| Compound | Symmetry | Case | Functional | Remark | net magnetization [Bohr magnetons per atom] | expt. |
|---|---|---|---|---|---|---|
| Ir5CoAl6 | Cmmm | - | GGA-PBE | - | 0.05 | - |
| MnS | Cmc21 | - | vdW-DF-cx | - | 0.00 | - |
| MnBi2S4 | - | sheet | HSEsol | - | 0.71 | - |
| cubic TmAg₂In | Fm3̄m | - | r²SCAN | - | 0.39 | - |
| tetragonal Li₂CoOF₂ | P4/nmm | - | r²SCAN | - | 0.00 | - |
| hexagonal Na₂MnGe₃O₉ | P6₃/m | - | PBE+U | - | 0.00 | - |
| tetragonal MnO (manganous oxide) | I4̄m2 | -1.5% isotropic strain within the (001) plane | PBE+U | - | 0.00 | - |
| Hf3Nb2Cr3N8 | Pm | - | GGA-PBEsol | - | 0.41 | - |
| tetragonal EuTiO₃ (europium titanium oxide) | I4/mcm | - | GGA-PBEsol | - | 1.36 | saturation moment per atom 1.386 μB (powder, in a saturating field, 1.3 K, saturation magnetisation above 1.4 T) |
| hexagonal CoRhAs | P6̄2m | under 4 GPa pressure | r²SCAN | - | 0.44 | - |
| tetragonal CaMnPb | P4/nmm | - | DFT-LDA | not the ground state | 1.34 | - |
| tetragonal ZrTiCoSi₂ | I4̄m2 | - | PW91 | - | 0.24 | - |
| FeNi2O3 | P-3m1 | +1.6% biaxial strain in the (10-10) plane, other dimensions held | GGA-PBE | not the ground state | 1.32 | - |
| orthorhombic ScFe₆Ga₆ | Immm | - | GGA-PBE | - | 0.83 | - |
| RbKFe2F6 | P4/mmm | - | PBE+U | - | 0.00 | - |
| monoclinic Fe₂Pt₂PdNi | Cm | ε = +3.6% along [100], all other strain components zero | GGA-PBEsol | - | 1.27 | - |